DFT results

molybdenum diphosphide (Cmc21), applied [100]–[010] shear of +1.5% / rSCAN / computed band gap 0.0 eV; vs experiment: unstrained MoP2 (orthorhombic Cmc21): band gap 0 eV (metallic, no gap)
zinc tin nitride (P3m1) / PBE+D3 / computed band gap 0.0 eV
SnCaO2S (P4/mmm), in the CaTiO2S lattice / PBE / computed band gap 0.4 eV
CaMo6S8 (R-3), +0.8% axial strain in the [0001] direction / PBEsol / computed band gap 0.0 eV; vs experiment: unstrained CaMo6S8 (Chevrel phase, R-3): band gap 0 eV (a metal, no gap)
sodium niobate (R3m), (0001) in-plane biaxial strain of +0.75% / GW (G0W0@PBE) / computed band gap 3.9 eV; vs experiment: unstrained NaNbO3 (perovskite, Pbcm): band gap 3.3 eV
NiPt7Ge4Si4 (Pm), (001) in-plane biaxial strain of +0.5% / AM05 / computed band gap 0.0 eV
Sn3SiO8 (Cmmm), (100) in-plane biaxial strain of +1% / PBE0@PBE / computed band gap 3.4 eV
Sr4Cl5F3 (P-43m) / HSE06@PBE / computed band gap 6.5 eV
Ga8P3As3Sb2 (Pm) / PBE0@PBE (remark: doubtful: a single step from semilocal orbitals may not be sound here) / computed band gap 1.5 eV
Ta5Zr2TiSi4 (Cmm2), -3% axial strain in the [010] direction / PBEsol / computed band gap 0.0 eV
PbAg2GeO4 (P-3m1), at p = 4 GPa / HSE03 / computed band gap 0.0 eV
TaLiS3 (Amm2) / PBEsol / computed band gap 0.3 eV